First-principles data

## silver cadmium gallium sulfide (AgCd2GaS4) in Pmn21, orthorhombic
r2SCAN results
formation energy from the elements: -0.72 eV atom⁻¹

## Ta2NiS5 in Cmcm
rVV10 results
volume per atom: 20.1 Å3/atom

## rock-salt BaTe in Fm-3m
PBE0 results
volume per atom: 43.7 Å3/atom
lab value: volume 42.62 Å³/atom (diffraction)

## B1 YN
r²SCAN+D3 results
computed energy gap: 0.56 eV
lab value: band gap 1.5 eV

## Cu2ZnGeSe4 in I-4
HSE06 results
computed energy gap: 1.16 eV
lab value: band gap 1.38 eV (powder, diffuse reflectance)

## Nb3Au in Pm-3n
HSE06 results
Nb spin moment: 0.28 μB

## half-Heusler LaPdBi
PBE0 results
volume per atom: 27.5 Å3/atom

## PbVO2(SeO3)F in Pbca, orthorhombic
BEEF-vdW results
unit-cell parameter a: 8.340 Å
length of lattice vector b: 13.407 Å
c: 10.103 Å
lab value: a = 8.147, b = 13.026, c = 9.812 Å (293 K, diffraction, on the paper's own axes)

## CsPbI2Br in Pnma, orthorhombic, structure from r2SCAN with the rVV10 vdW correction
CAM-B3LYP results
computed direct gap Eg^dir: 4.74 eV

## cerium telluride (CeTe3) in Cmcm, orthorhombic
vdW-DF3-opt2 results
longitudinal acoustic velocity (vL): 3.24 km/s
transverse sound velocity: 1.81 km/s
Debye temperature: 185 K

## L10 TiRh
r²SCAN+rVV10 results
longitudinal acoustic velocity (vL): 5.75 km/s
transverse sound velocity: 2.52 km/s
Debye temperature: 346 K
lab value: TiRh (phase not stated): Debye temperature 383 K (calorimetric)

## gallium nitride (GaN)
vdW-DF-cx results
K0: 184 GPa
lab value: bulk modulus 188 GPa (hexagonal)